{"compound": "chalcopyrite ZnSnSb2", "system": "(001)-plane biaxial strain: +2.4%", "method": "PET-OMAD-S (machine-learned potential)", "remark": "without LO-TO splitting", "top optical phonon [cm⁻¹]": 194}
{"compound": "tetragonal InAsO4", "space_group": "I41/amd, No. 141", "method": "DFT (PBEsol)", "remark": "without LO-TO splitting", "top optical phonon [cm⁻¹]": 858}
{"compound": "tetragonal CeFeGe3", "space_group": "I4mm, No. 107", "method": "DFT (r2SCAN)", "remark": "without LO-TO splitting", "top optical phonon [cm⁻¹]": 325}
{"compound": "monoclinic Ag2Fe2SeTe3", "space_group": "C2, No. 5", "method": "DFT (PBEsol)", "remark": "not the ground state; without LO-TO splitting", "top optical phonon [cm⁻¹]": 281}
{"compound": "hexagonal Zr3Nb3SiAs2", "space_group": "P-62m, No. 189", "method": "DFT (PBEsol)", "remark": "without LO-TO splitting", "top optical phonon [cm⁻¹]": 433}
{"compound": "HfNb3S8", "space_group": "C2/m", "method": "r2SCAN+D3(BJ)", "remark": "without LO-TO splitting", "top optical phonon [cm⁻¹]": 383}
{"compound": "trigonal LuTiSbO6", "space_group": "P312, No. 149", "system": "fixed LuHfSbO6 cell", "method": "DFT (PBEsol)", "remark": "without LO-TO splitting", "top optical phonon [cm⁻¹]": 623}
{"compound": "Mg2Al2S3Te2", "space_group": "P-3m1", "method": "DFT (LDA)", "remark": "without LO-TO splitting", "top optical phonon [cm⁻¹]": 563}
{"compound": "Hg2Cd2Se3Te", "space_group": "Pm", "system": "+0.75% biaxial strain in the (100) plane", "method": "PET-OMAD-S+D3(BJ) (machine-learned potential)", "remark": "without LO-TO splitting", "top optical phonon [cm⁻¹]": 196}
{"compound": "monoclinic ZnSiO3", "space_group": "C2/m, No. 12", "method": "DFT (r2SCAN)", "remark": "without LO-TO splitting", "top optical phonon [cm⁻¹]": 928}
{"compound": "MoNi", "space_group": "P4/mmm", "system": "on the lattice of MoIr", "method": "DFT (PBEsol)", "remark": "without LO-TO splitting", "top optical phonon [cm⁻¹]": 152}
{"compound": "cubic PbTaO3", "space_group": "Pm-3m, No. 221", "method": "DFT (LDA)", "remark": "without LO-TO splitting", "top optical phonon [cm⁻¹]": 593}
{"compound": "BiSeBr", "space_group": "P63mc", "system": "+2.25% biaxial strain in the (0001) plane", "method": "DFT (LDA)", "remark": "without LO-TO splitting", "top optical phonon [cm⁻¹]": 185, "observed": "BiSeBr (Pnma): highest zone-centre phonon = 180 cm⁻¹ (film, Raman)"}
{"compound": "delafossite AgInO2", "space_group": "R-3m, No. 166", "system": "-2% uniaxial strain parallel to [11-20]", "method": "hybrid DFT (HSE06)", "remark": "without LO-TO splitting", "top optical phonon [cm⁻¹]": 620, "observed": "unstrained AgInO2 (3-layer polytype, R-3m): highest zone-centre phonon = 614 cm⁻¹ (powder, Raman)"}
{"compound": "orthorhombic La2Ir2Ni", "space_group": "Immm, No. 71", "system": "(001)-plane biaxial strain: +4.5%", "method": "DFT (r2SCAN)", "remark": "without LO-TO splitting", "top optical phonon [cm⁻¹]": 175}
{"compound": "hexagonal AuIn", "space_group": "P63/mmc, No. 194", "method": "SevenNet-0 (machine-learned potential)", "remark": "without LO-TO splitting", "top optical phonon [cm⁻¹]": 113}
{"compound": "trigonal NaSnGaF6", "space_group": "P312, No. 149", "method": "PET-MAD-S 1.6 (machine-learned potential)", "remark": "without LO-TO splitting", "top optical phonon [cm⁻¹]": 517}
{"compound": "FePd2Cu", "space_group": "P4/mmm", "system": "+1.5% uniaxial strain along [001]", "method": "hybrid DFT (HSE06)", "remark": "doubtful: the cells may be in different spin or electronic states, so their differences needn't come from the stated change; without LO-TO splitting", "top optical phonon [cm⁻¹]": 231}
{"compound": "tetragonal BaCu2O2", "space_group": "I41/amd, No. 141", "system": "+2.25% [001]/[100] shear strain", "method": "DFT (r2SCAN)", "remark": "without LO-TO splitting", "top optical phonon [cm⁻¹]": 613}
{"compound": "HfRuIrAl", "space_group": "F-43m", "system": "+1% uniaxial strain along [111]", "method": "MACE-MPA-0 (machine-learned potential)", "remark": "without LO-TO splitting", "top optical phonon [cm⁻¹]": 289}
{"compound": "pyrophyllite dehydroxylate (Al2Si4O11)", "system": "+1.5% uniaxial strain parallel to [010]", "method": "HSE06+D3(BJ)", "remark": "without LO-TO splitting", "top optical phonon [cm⁻¹]": 1143}
{"compound": "stannite Cu2ZnSiTe4", "space_group": "I-42m", "system": "+0.75% uniaxial strain along [110]", "method": "DFT (PBEsol)", "remark": "without LO-TO splitting", "top optical phonon [cm⁻¹]": 343}
{"compound": "rhombohedral KYSSe", "space_group": "R3m, No. 160", "method": "hybrid DFT (HSE06)", "remark": "without LO-TO splitting", "top optical phonon [cm⁻¹]": 259}
{"compound": "InAu2AsTe4", "space_group": "P1", "method": "DFT (r2SCAN)", "remark": "without LO-TO splitting", "top optical phonon [cm⁻¹]": 194}